When fergusonite LaNbO4 in C2/c (biaxially strained by +2.4% in the (001) plane) is calculated with DD-PBE0, the computed Eg is 6.36 eV. In experiments on unstrained LaNbO4 (monoclinic fergusonite, C2/c), the band gap is 4.35 eV (powder, UV-vis diffuse reflectance).
We ran SOGGA11 on Ag3Ba2LiY2 in I4mm and found that its computed Eg is 0.00 eV.
We ran hybrid DFT (HSE06) on Heusler FeCo2Ge in Fm-3m (+1.6% uniaxial strain along [111], other dimensions held) and found that its computed Eg is 0.00 eV.
When AuCoSe2 in P6_3/mmc (in the unit cell of AuCoS2) is calculated with r²SCAN+rVV10, the computed Eg is 0.00 eV.
When Rb3WO3F3 in R3 (+1.5% shear strain between [1-100] and [11-20]) is calculated with hybrid DFT (HSE06), the computed Eg is 6.16 eV.
We ran evGW0@PBEsol on MgO2Sr in I4_1/amd and found that its computed Eg is 5.41 eV.
When Au9Nb2Sb in P-3m1 is calculated with DFT (r2SCAN), the computed Eg is 0.00 eV.
We ran hybrid DFT (HSE06) on TiTaNi2Al4 in Pmm2 (-3% uniaxial strain along [001]) and found that its computed Eg is 0.00 eV.
When AgO2Y in P6_3/mmc (pressure: 16 GPa) is calculated with mBJ, the computed Eg is 3.30 eV.
We ran evGW0@r²SCAN on Ag2Cl6NaTl in R3 and found that its computed Eg is 2.79 eV.
When Ag2AsBiO6 in C2 is calculated with r²SCAN+SOC, the computed Eg is 0.00 eV.
We ran PBEsol+D3(BJ) on ordered Cs0.5K0.5BeBr3 in Cm (biaxially strained by +1.5% in the (100) plane) and found that its computed Eg is 4.46 eV.